First-principles data

| Compound | Symmetry | lab value | Theory | Calculated bandgap energy [eV] |
|---|---|---|---|---|
| Mn2Co5Sb | I4_1/amd, no. 141 | - | r²SCAN | 0.00 |
| MgPdF6 | R-3 | - | GGA-PBE | 1.81 |
| LiCaP7 | P2_12_12_1, no. 19 | - | r2SCANh | 2.48 |
| cubic antiperovskite Rb3OBr | - | - | DD-r2SCANH with spin-orbit coupling | 3.30 |
| TlHf2TaO8 | P1 | - | HSE | 4.22 |
| Ca3Cu3Si4 | Cmcm, no. 63 | - | r²SCAN | 0.00 |
| Ti2Mn3Fe | P6_3/mmc, no. 194 | - | r²SCAN | 0.00 |
| beryllium carbonate | Fddd, no. 70 | - | HSE | 7.68 |
| Tl2Hg3Se3S | C2, no. 5 | - | HSE | 1.87 |
| Sr2La3Sb3 | P63/mcm | - | GGA-PBE | 0.00 |
| Al2SiO5 | C2/c, no. 15 | Al2SiO5 (Pnma): band gap 9.1 eV (single crystal, XPS valence edge plus core-level electron energy loss onset) | HSE | 7.93 |
| K2NbS3 | C2/m, no. 12 | - | r²SCAN | 1.24 |
| BeAl2C2 | R-3m, no. 166 | - | GGA-PBE | 1.13 |
| laitakarite (Bi4Se3) | R-3m | - | r2SCAN+rVV10 | 0.00 |
| BiAs2Te3I3 | P31m, no. 157 | - | r2SCAN+rVV10 | 1.32 |
| BaHfSiO5 | C2/c, no. 15 | - | HSE | 5.98 |
| RbNaPdH2 | I4mm, no. 107 | - | HSE | 0.63 |
| LuAl(HF2)3F3 | R3 | - | HSE | 9.93 |
| Be3H4F2 | C2 | - | HSE | 7.50 |
| LiCuZnTe2 | P-4m2, no. 115 | - | HSEsol | 1.74 |
| Sr2Zn2O(BO3)2 | P-3, no. 147 | - | HSE | 4.39 |
| Mg2ThI6 | P3m1, no. 156 | - | HSE | 0.85 |
| YAgOSe | P4/nmm | - | HSE | 2.01 |
| lithium nickel dioxide | C2, no. 5 | LiNiO2 (R-3m): band gap 0.4 eV (powder) | r²SCAN | 0.55 |
| manganese(IV) fluoride | Fdd2, no. 43 | - | r2SCAN+rVV10 | 2.21 |
| KAgSe | P6_3/mmc, no. 194 | - | HSEsol | 0.98 |
| Li2NiP2 | P2_1/c, no. 14 | - | HSE | 0.00 |
| Tl2Hg3Ge2Se8 | P222 | - | HSE | 1.78 |
| BaBiO2Cl | Cmcm, no. 63 | band gap 3.71 eV (powder, UV-vis diffuse reflectance) | r2SCAN+rVV10 | 3.70 |
| MoSCl | F-43m, no. 216 | - | HSE | 1.83 |
| Y2HfO5 | Cc, no. 9 | - | HSE | 4.63 |
| Sr2NiTeO6 | I4/m, no. 87 | Sr2NiTeO6 (C2/m): band gap 3.71 eV (powder, 298 K, diffuse reflectance) | HSE | 3.69 |